Computed values

compound, symmetry, system, functional, remark, result, experimental value
wolframite-type MgWO4, P2/c, -, the RPA on the bulk modulus (on r2SCAN's orbitals), -, bulk modulus in the random-phase approximation 151 GPa, "bulk modulus 144 GPa (single crystal, high-pressure single-crystal diffraction of Macavei and Schulz)"
HgCdTeSe, R3m, -, r2SCAN+rVV10, -, B0 48 GPa, -
Zr3Co2Zn, P4/mmm, (110) surface, r2SCAN, -, γ_surf 1.87 J/m2, -
CoHf2N2, I4/mmm, -, r2SCAN, -, density 12.69 g/cm³; energy relative to competing phases -22 meV/atom; total DOS at the Fermi energy 0.18 per eV per atom, -
Cu2SnSeS2, "Cmc21, #36", -, r2SCAN, -, E_form -0.39 eV/atom, -
Ba2InRuO6, "P-3m1, #164", -, r2SCAN, the magnetic order is undecided, net magnetic moment μ 0.00 μ_B/atom, -
GaSiO3, C2/c, no spin, r2SCAN, -, G 62.2 GPa; Young's modulus 161 GPa, -
KAlTe2, "I4/mcm, #140", -, r2SCAN, -, E_form -0.96 eV/atom, -